crystal	space group	case	experiment	theory	result
Cd4P2Cl3	Pa-3	-	-	DFT-HSE06	calculated smallest direct band-gap energy E_g,dir 2.32 eV
ordered K0.5Li0.5NbO2	P-3m1	-	-	DFT-r2SCAN	V/N 11.0 Å3/atom
Ni4SmSb	Cmmm	-	-	DFT-r2SCAN	D_calc 9.21 g/cm³; decomposition energy (negative if stable) 97 meV atom⁻¹; density of states at the Fermi energy 0.73 per eV per atom
(HF)(H2O)(CH3OH)	-	-	-	counterpoise-corrected MP2/CBS with CCSD(T) correction for pairs	nonadditive fraction of the interaction energy 16.5 %; binding energy of the most weakly bound molecule 44.6 kJ/mol
Be4LaCsN4	P4/mbm	(001) face	-	r2SCAN+rVV10	E_surf 0.47 J/m²
IrB2	P63/mmc	(10-12) surface	-	r2SCAN+rVV10	electron work function 5.12 eV
Ba2Nb4O7	I4/mmm	(001) surface	-	r2SCAN+rVV10	electron work function 1.13 eV
glaserite K1.5Na0.5SO4	-	-	volume = 14.59 Å³/atom (diffraction)	DFT-r2SCAN	V/N 14.4 Å3/atom
Be2P2Se6	P-1	-	-	HSE06+D3	calculated E_gap 1.73 eV
rock-salt SrS	Fm-3m	-	formation enthalpy = -453 kJ/mol	DFT-r2SCAN	E_form -2.46 eV/atom
ScLaS3	Pnma	-	-	DFT-r2SCAN	calculated E_gap 2.06 eV
CaZnSi	P-6m2	-	-	DFT-r2SCAN	V/N 21.4 Å3/atom
TmNiGe3	Cmmm	(110) surface, no spin	-	DFT-r2SCAN	E_surf 1.17 J/m²
Pb3ZnGe5O14	C2	-	-	DFT-PBEsol	total magnetic moment per atom 0.00 Bohr magnetons per atom
Be-based ZIF bearing F at ring positions 2, 4 and 5	-	-	-	our DFT code (PBE-D4)	elastic modulus under isotropic strain 10.6 GPa; zero-frequency dielectric constant 2.08; D_calc 1.38 g/cm³
RbC2	P6_3/mmc	(0001) face	-	r2SCAN+rVV10	E_surf 0.18 J/m²
YZr2Ta3W4	P4/mmm	-	-	DFT-r2SCAN	calculated E_gap 0.00 eV
IrThCa	Pnma	-	-	r2SCAN+rVV10	total magnetic moment per atom 0.00 Bohr magnetons per atom
SnSrCs3Cl7	I4mm	(001) face	-	r2SCAN+rVV10	E_surf 0.15 J/m²
PtAu5Cd	Cm	-	-	DFT-r2SCAN	D_calc 17.60 g/cm³; decomposition energy (negative if stable) 36 meV atom⁻¹; cohesive energy (E_coh) 3.50 eV/atom; density of states at the Fermi energy 0.31 per eV per atom
SiO2: α-quartz with 2 C and 1 N added, and 2 O removed, in charge state +1, structure 73b4ea	-	-	-	our DFT code (PBEsol)	energy relative to the starting structure -1.26 eV
PbCuAsS3	Pmn21	-	-	r2SCAN+rVV10	E_form -0.40 eV/atom
MgLi2GeO4	Pc	-	-	r2SCAN+U, scaled to measurement	Mn²⁺ luminescence energy from r2SCAN+U 2.31 eV
InPt	Pnma	-	-	DFT-r2SCAN	D_calc 13.82 g/cm³; cohesive energy (E_coh) 4.59 eV/atom; density of states at the Fermi energy 0.412 per eV per atom
Gd2CH2	P-3m1	-	-	DFT-r2SCAN	V/N 14.6 Å3/atom
double perovskite YSr2SbO6	-	-	-	DFT-r2SCAN	total magnetic moment per atom 0.00 Bohr magnetons per atom
AgNaBr2	R-3m	-	-	r2SCAN+rVV10	V/N 24.6 Å3/atom
Ag5Ba	P6/mmm	-	-	DFT-PBE	total magnetic moment per atom 0.00 Bohr magnetons per atom
CaTe	P6_3/mmc	-	CaTe (Fm-3m): optical gap = 4.1 eV	DFT-HSE06	calculated E_gap 2.43 eV
NbC/2.4 nm HfO2/0.7 nm SiO2 (cap plane: 1 Al, O-plane vacancies: 3, contact-plane vacancies: 4, 2nd plane: 1 N)	-	-	-	our DFT code (PBE)	gate threshold voltage 0.691 V; log10 of the gate leakage J_leak -9.40 A/cm²; channel carrier density n_s 0.348 10¹²/cm²; effective work function of the gate electrode (Φ_m,eff) 4.90 eV; work of separation 8.31 J/m²
Zr2InCsO6	P-1	-	-	r2SCAN+rVV10	E_form -2.96 eV/atom
Σ5(210) W bicrystal with B and C at the boundary	-	-	-	VASP (PBEsol)	work of separation 6.18 J/m²; GB excess volume 0.715 Å